Sc2MnNi2Sn (P-3m1) by AM05 → DOS within ~0.2 eV of E_F 1.022 states/eV per atom, spin polarization around the Fermi energy -41.92 %, largest local magnetic moment (spin contribution) 3.397 Bohr magnetons
defect chalcopyrite manganese gallium sulfide by r2SCAN → volume per atom 21.9 Å^3/atom; vs measured: MnGa2S4 (C2/c): volume 20.77 Å³/atom (diffraction)
tetragonal ordered Hf0.5Zr0.5TaV2Ge2 (I4mm) by HSE06 → volume per atom 15.7 Å^3/atom
monoclinic ordered Si0.5Ge0.125Sn0.375 (P2), ε = +2.4% along [001], all other strain components zero by GFN1-xTB (tight binding) → strain energy 4.599 meV per atom, uniaxial stress σ (positive in tension) 2.456 GPa
rhombohedral Ga5N3As2 (R3m), lattice fixed to that of Ga5N3P2 by PBEsol → DOS within ~0.2 eV of E_F 0.112 states/eV per atom
tetragonal Sn2BaGe2 (I4/mmm) by HSE06 → computed energy gap 0.00 eV
monoclinic Bi3Y3La3Te2Se (Cm), at 4 GPa by PBEsol (remark: without LO-TO splitting) → highest Γ-point phonon frequency 181 1/cm
cubic Pt3Co (Pm-3m), +3.6% shear deformation between [110] and [001] by PET-OMat-S (machine-learned potential) → strain energy 6.047 meV per atom, shear stress 3.678 GPa